* triclinic Pb7 Se2 Te5 (space group P-1): HSE06 calculated largest gap near E_F 1.081 eV, calculated HOMO-LUMO energy gap ΔE_HL 1.081 eV
* CaCu2O4 (space group Pmna), S substituting for O (site 1 of 2), 6.25% S: r²SCAN calculated largest gap near E_F 1.006 eV, calculated HOMO-LUMO energy gap ΔE_HL 1.006 eV
* monoclinic ordered ZnS0.375Te0.625 (space group Pm), Cu incorporated on the Zn sublattice (site 6 of 8), 1 in 16: LDA calculated largest gap near E_F 0.288 eV, calculated HOMO-LUMO energy gap ΔE_HL 0.000 eV
* monoclinic O5 V2 (space group C2/m): r²SCAN calculated largest gap near E_F 2.037 eV, calculated HOMO-LUMO energy gap ΔE_HL 2.037 eV; vs experimental value: O5 V2 (Pmmn): band gap = 2.23 eV
* monazite-type LaVO4, Ti incorporated on the vanadium sublattice, 1 in 4: HSE06 calculated largest gap near E_F 2.898 eV, calculated HOMO-LUMO energy gap ΔE_HL 2.269 eV, M_tot per cell 1 μB, largest local spin magnetic moment μ_spin 0.723 μB; vs experimental value: LaVO4 (P21/c): optical gap = 3.4 eV (roughly, from a Tauc plot that assumes an indirect gap, at room temperature, by diffuse reflectance, on a polycrystal)
* orthorhombic Ba1 Ga4 O8 Sr1 (space group Imm2): HSE06 calculated largest gap near E_F 4.932 eV, calculated HOMO-LUMO energy gap ΔE_HL 4.932 eV
* rhombohedral Br6 Na2 Tl1 Y1 (space group R3), In incorporated on the Tl sublattice, 1 in 4: HSE06 calculated largest gap near E_F 4.351 eV, calculated HOMO-LUMO energy gap ΔE_HL 4.351 eV
* orthorhombic Cu1 O3 Si1 (space group Pmma), Li incorporated on the Si sublattice, 12.5% Li: LDA+U (remark: not the ground state; doubtful: the moment doesn't fit the electron count, so bands are partly filled on this k-mesh) calculated largest gap near E_F 0.490 eV, calculated HOMO-LUMO energy gap ΔE_HL 0.000 eV; vs experimental value: undoped Cu1 O3 Si1 (dehydrated dioptase, R-3): band gap = 3.52 eV (powder, 300 K, UV-VIS reflectance)
* rhombohedral Bi1 I6 Na2 Tl1 (space group R3), neutral H interstitial, 30-atom cell: HSE06 (remark: doubtful) calculated largest gap near E_F 1.358 eV
* rhombohedral In2 N8 Sc3 Y3 (space group R-3m), O incorporated on the N sublattice (site 3 of 4), 1 in 24: PBEsol calculated largest gap near E_F 0.459 eV, calculated HOMO-LUMO energy gap ΔE_HL 0.000 eV
* Pt2STe3, neutral Pt vacancy (next to 1 S and 5 Te) in a sheet, 36-atom cell: HSE06 (remark: doubtful: the cell, or its vacuum, may be too small for this result) calculated largest gap near E_F 1.268 eV, calculated HOMO-LUMO energy gap ΔE_HL 1.268 eV
* trigonal Ga3 In1 S2 Se2 (space group P-3m1), Ge incorporated on the Ga sublattice (next to 1 Ga and 3 Se), 1 in 18: rVV10 (remark: doubtful) calculated largest gap near E_F 0.237 eV
* Li2SiO3 (space group Cmc21), Ge substituting for Si, 1 in 6: r²SCAN calculated largest gap near E_F 5.536 eV, calculated HOMO-LUMO energy gap ΔE_HL 5.536 eV
* orthorhombic LaGaO3 (space group Pnma), Sc incorporated on the La sublattice, 1 in 8: r²SCAN calculated largest gap near E_F 4.338 eV, calculated HOMO-LUMO energy gap ΔE_HL 4.338 eV; vs experimental value: undoped LaGaO3 (orthorhombic perovskite, Pnma): band gap = 4.4 eV
* orthorhombic As1 Ga3 In4 P6 (space group Imm2), neutral In-site vacancy (site 2 of 4), 28-atom cell: r²SCAN+D3(BJ) (remark: doubtful: the moment doesn't fit the electron count, so bands are partly filled on this k-mesh) calculated largest gap near E_F 0.822 eV, calculated HOMO-LUMO energy gap ΔE_HL 0.000 eV
* As2Se3 (space group C2/m), V substituting for As (3-fold site), 1 in 12: HISS (remark: doubtful) calculated largest gap near E_F 1.628 eV, calculated HOMO-LUMO energy gap ΔE_HL 1.628 eV; vs experimental value: undoped As2Se3 (amorphous): optical gap = 1.76 eV (300 K, liquid quenched)
* monoclinic K2 Se4 Sr1 Th1 (space group P2/m), As incorporated on the Se sublattice (next to 3 K, 2 Sr and 1 Th), 1 in 16: RS-DDH (remark: doubtful) calculated largest gap near E_F 1.621 eV
* In6P2As3Sb (space group C2): HISS calculated largest gap near E_F 0.847 eV, calculated HOMO-LUMO energy gap ΔE_HL 0.847 eV
* monoclinic Ba2 Ge1 P2 (space group P21/c), Al incorporated on the Ge sublattice, 1 in 8: M11 (remark: doubtful) calculated largest gap near E_F 4.394 eV, calculated HOMO-LUMO energy gap ΔE_HL 4.394 eV
* triclinic Br10 Ni1 Y6 (space group P-1): HSE06 calculated largest gap near E_F 1.033 eV, calculated HOMO-LUMO energy gap ΔE_HL 1.033 eV
* LiBaBO3 (space group P21/c): WC calculated largest gap near E_F 4.413 eV, calculated HOMO-LUMO energy gap ΔE_HL 4.413 eV
* Cu2SiS3 (space group Cmc21), V substituting for Si, 1 in 6: GW (G0W0@r²SCAN) (remark: doubtful) calculated largest gap near E_F 0.878 eV; vs experimental value: undoped Cu2SiS3 (phase not stated): band gap = 2.56 eV
* tetragonal SrTiO3 (space group I4/mcm): DD-r²SCANH calculated largest gap near E_F 3.788 eV, calculated HOMO-LUMO energy gap ΔE_HL 3.788 eV; vs experimental value: band gap = 3.22 eV (perovskite, single crystal, 8 K, photoluminescence)
* Ba2NbIrO6 (space group Fm-3m): HSE06 calculated largest gap near E_F 2.934 eV, calculated HOMO-LUMO energy gap ΔE_HL 2.934 eV